First-principles data

We ran r²SCAN+rVV10 on KTi2W3In2 (P4/nmm) and found that its cell volume per atom is 24.5 Å³ per atom. When K2Si2O5 (dipotassium disilicate) (Cmme, #67) is calculated with DFT-r2SCAN, the cell volume per atom is 17.1 Å³ per atom. Experimentally, K2Si2O5 (Cc) has a volume of 15.15 Å³/atom (150 K, diffraction). When Bi4PdO5(SO4)2 (P-4, #81) is calculated with DFT-r2SCAN, the cell volume per atom is 16.3 Å³ per atom. When Nb2S3 (P-6m2, #187) is calculated with DFT-r2SCAN, the cell volume per atom is 18.5 Å³ per atom.